Simulation summary

Within HSE06@PBE, Li2TaNbO6 in R3 is found to have a computed bandgap of 5.5 eV.
Within DFT-LDA, Si3GeSn2 in Imm2 (remark: doubtful: it includes the strain energy of another functional's geometry) is found to have an E_form of 0.1 eV per atom.
A neutral selenium-site vacancy (V_Se) (site 2 of 2) in niobium selenide NbSe2 in P6_3/mmc (36-atom simulation cell, Nb-rich chemical potentials) was studied in vdW-DF-C09 (remark: doubtful: it includes the strain energy of another functional's geometry), where its energy of formation equals 1.6 eV.
Measurements on VO2 (P21/c) find a work function of 4.81 eV. a (001)-oriented tetragonal rutile VO2 surface (7.1 Å thick layer) was studied in r2SCAN meta-GGA, where its work function equals 5.2 eV.
When GaSb (F-43m) is measured, the formation enthalpy is -41.8 kJ/mol (298 K). zinc-blende GaSb in F-43m was studied in SCAN (remark: doubtful: it includes the strain energy of another functional's geometry), where its E_form equals -0.2 eV per atom.
Within SevenNet-l3i5 (machine-learned potential), a neutral oxygen-site vacancy (V_O) in silver oxide AgO in P4_2/mmc (32-atom simulation cell, O-rich chemical potentials) is found to have an energy of formation of 0.5 eV.
Y2ScIn3AlGaN8 in Cm was studied in DFT (PBEsol), where its m_e* equals 0.37 mₑ.
Within DFT (PBE), a nitrogen atom occupying an oxygen lattice site (N_O) (next to 3 Mg and 3 Zn) in magnesium zinc oxide Mg2ZnO3 in P-3m1 (1 out of 12) is found to have a computed max. energy gap near E_F of 2.238 eV and a computed energy gap between occupied and unoccupied states of 0.000 eV.
The (001) surface plane of scandium aluminum nitride Sc2AlN3 in Immm (9.2 Å thick layer) was studied in DFT (PBE), where its surface energy σ equals 2.5 J/m2.
the yttrium lutetium aluminum oxide Y3LuAl2O9 in P31m was studied in DFT (PBEsol), where its volume equals 12 Å^3/atom.
Ga substituting for Sn (site 3 of 4) in Au3Cu5Sn8 in P2/m (12.5% Ga) was studied in LAK, where its density of states within about 0.4 eV of the Fermi energy equals 0.314 states/eV per atom.
Experiment gives bulk SiO2 (P42/mnm) an optical gap of 8.75 eV (single crystal, 290 K, optical absorption threshold). Within RPBE, the (100) surface plane of stishovite (SiO2) in P4_2/mnm (6.3 Å thick layer) is found to have a computed bandgap of 4.4 eV.